Formula & Symmetry & observed & Method & Shear modulus μ [GPa] & Young's modulus E [GPa] & Poisson ratio (ν) & Density [g/cc] & Inverse volume compressibility [GPa] & Universal anisotropy index A^U \\
\hline
BaAl2TiO6 & C2/c & - & DFT-r2SCAN & 24.9 & 69.7 & 0.40 & 3.97 & 114 & 27 \\
SnTe & Pm-3m & SnTe (Fm-3m): shear modulus = 19.7 GPa (ultrasonic pulse echo), Young's modulus = 51.2 GPa (ultrasonic pulse echo), Poisson's ratio = 0.267 (isotropic average of measured elastic constants), density = 6.45 g/cm³ (298 K); SnTe (cubic, Fm-3m): bulk modulus = 44.7 GPa (single crystal, 150 K, from single-crystal elastic constants) & r2SCAN+rVV10 & 6.0 & 17.3 & 0.44 & 7.14 & 45.7 & 23 \\
SnGa$_{2}$O$_{4}$ & Ama2, orthorhombic & - & DFT-r2SCAN & 24.1 & 63.8 & 0.32 & 5.12 & 59.5 & 3.6 \\
RuMoNb$_{3}$ & Cmcm, orthorhombic & - & DFT-r2SCAN & 97.9 & 257 & 0.31 & 9.53 & 227 & 0.25 \\
ZrHg$_{3}$Se$_{2}$Cl$_{6}$ & P2$_{1}$/c, monoclinic & ZrHg3Se2Cl6 (phase not stated): density = 5.42 g/cm³ (calculated from lattice parameters, X-ray density) & r2SCAN+rVV10 & 10.2 & 26.9 & 0.32 & 5.47 & 23.7 & 1.9 \\
GaCsSe$_{2}$-mC64 & - & - & r2SCAN+rVV10 & 13.3 & 34.4 & 0.29 & 4.75 & 27.7 & 0.79 \\
Au4InBi2Sb & I4/mmm & - & r2SCAN+rVV10 & 16.3 & 46.0 & 0.41 & 12.5 & 85.8 & 29 \\
Pt$_{5}$CoSc$_{6}$ & Cmmm, orthorhombic & - & DFT-r2SCAN & 51.8 & 138 & 0.34 & 10.4 & 141 & 0.14 \\